HfAuPtZn in F-43m was studied in HSE06 hybrid DFT (remark: without LO-TO splitting), where its maximum zone-center phonon frequency (no LO-TO splitting) equals 142 cm^-1. Sc2Y2Si2N in I4/mmm (at the lattice parameters of Y2Sc2Ge2N) was studied in HISS, where its N(E) within ~0.2 eV of EF equals 0.524 states/eV per atom. Within SCAN, BiInTi6 in P-6m2 (remark: doubtful: it includes the strain energy of another functional's geometry) is found to have a formation enthalpy of -0.2 eV/atom. Within DFT-LDA, CsCl-type InPd is found to have a volume per atom of 17 Å3/atom. Within DFT (PBEsol), AgCaSr2 in P4mm is found to have a volume per atom of 37 Å3/atom. Within PET-OMAD-S (machine-learned potential), BiCd3Br2Cl in Pm (remark: without LO-TO splitting) is found to have a maximum zone-center phonon frequency (no LO-TO splitting) of 251 cm^-1. WVCN in P3m1 ([11-20] axis strained uniaxially by +0.8%) was studied in r²SCAN+SOC, where its N(E) within ~0.2 eV of EF equals 0.181 states/eV per atom, its average Fermi velocity equals 2.677 10⁵ m/s, its total energy per atom referenced to zero strain equals 1.139 meV atom⁻¹ and its uniaxial stress σ (positive in tension) equals 4.716 GPa. zinc-blende aluminium antimonide ((001) plane strained biaxially by -1.2%) was studied in r2SCAN meta-GGA, where its volume per atom equals 29 Å3/atom. In experiments on unstrained AlSb (F-43m), the volume is 28.86 Å³/atom (diffraction). Within r2SCAN meta-GGA, Zn2Al3InO8 in R-3m is found to have a softest optical mode frequency at q = 0 (negative if unstable) of 140.6 cm^-1, a ⟨ε∞⟩ of 3.486, a long-wavelength index of refraction (isotropic average) of 1.867 and a double refraction (ne − no) of 0.079. Within DFT-LDA, ZrVLi in P4/nmm (at 2.5 GPa) is found to have a N(E) within ~0.2 eV of EF of 0.778 states/eV per atom. RhPtLa2P2 in P-6m2 was studied in HSE06 hybrid DFT, where its N(E) within ~0.2 eV of EF equals 0.213 states/eV per atom. Within DFT (PBEsol), Ir2NbHfCa in I-4m2 (remark: without LO-TO splitting) is found to have a maximum zone-center phonon frequency (no LO-TO splitting) of 229 cm^-1. Within SevenNet-0 (machine-learned potential), HfLu2O5 in C2/c is found to have a formation enthalpy of -3.6 eV/atom. SnPb3SeTe3 in P4/mmm ((001) plane strained biaxially by +3%, remaining dimensions unchanged) was studied in GAM (remark: without LO-TO splitting), where its maximum zone-center phonon frequency (no LO-TO splitting) equals 106 cm^-1. VLaNaO4 in P4/nmm ([001] axis strained uniaxially by -0.75%) was studied in HSE06 hybrid DFT (remark: not the ground state), where its total magnetic moment per atom equals 0.1 Bohr magnetons per atom. Within HSE06 hybrid DFT, indium(II) telluride (InTe) in Fm-3m ([111] axis strained uniaxially by -2%) is found to have a softest optical mode frequency at q = 0 (negative if unstable) of 79.10 cm^-1. ZnHgS2 in Pna2_1 was studied in PET-MAD-S 1.6 (machine-learned potential), where its volume per atom equals 23 Å3/atom. ZnAlBS4 in I-4 was studied in LDA+U, where its theoretical bandgap energy equals 2.7 eV. Within r2SCAN meta-GGA, PdRuAl2 in Fm-3m (at the lattice parameters of Hf2RuPd) is found to have an average nearest-neighbor distance of 2.833 Å and an average Al-site bond length (8 nearest neighbors) of 2.833 Å. Within PET-MAD-S 1.6 (machine-learned potential), Ti4C3 in Cmmm is found to have a formation enthalpy of -1.0 eV/atom. SrSnS2 in Cm (on the lattice of SrSnSe2) was studied in HSE06 hybrid DFT, where its theoretical bandgap energy equals 1.4 eV. Within HSE06 hybrid DFT, FeAs2 in Pnnm is found to have a volume per atom of 15 Å3/atom. Experiment gives FeAs2 (Pnnm) a volume of 15.24 Å³/atom (diffraction). Within DFT (PBEsol), GaCd2Ag in R3m is found to have an elastic tensor component C13 of 61.51 GPa, an elastic tensor component C33 of 116.9 GPa, an elastic tensor component C44 of 21.83 GPa, a ν_VRH of 0.400, a polycrystalline P-wave velocity of 3.244 km s⁻¹ and a transverse elastic wave velocity in the polycrystal of 1.322 km s⁻¹. InPb in P4/mmm was studied in TPSS, where its volume per atom equals 29 Å3/atom. Within TASK, PtNa2 in Fm-3m is found to have a theoretical bandgap energy of 1.5 eV. SnNa2GeCl6 in R3 was studied in DFT-LDA, where its formation enthalpy equals -1.4 eV/atom. Sn5SiAs6 in Cm was studied in rVV10, where its volume per atom equals 28 Å3/atom. Within r2SCAN meta-GGA, CuMn in P4/mmm is found to have a theoretical density of 7.601 g/cc, an average nearest-neighbor distance of 2.633 Å, a length of lattice vector a of 2.633 Å, a c of 3.733 Å and an average Cu-site bond length (12 nearest neighbors) of 2.635 Å. PdIr4 in I4/m was studied in PET-OMat-S (machine-learned potential), where its volume per atom equals 15 Å3/atom. Mg2SrWO6 in C2/m (on the lattice of Cd2SrWO6) was studied in HSE06 hybrid DFT, where its theoretical Eg (direct) equals 3.788 eV. GeSi3 in Cc ([100] axis strained uniaxially by -3%) was studied in r2SCAN meta-GGA, where its volume per atom equals 19 Å3/atom. Within rev-vdW-DF2, Ru3HfB in Pm-3m is found to have a N(E) within ~0.2 eV of EF of 0.539 states/eV per atom.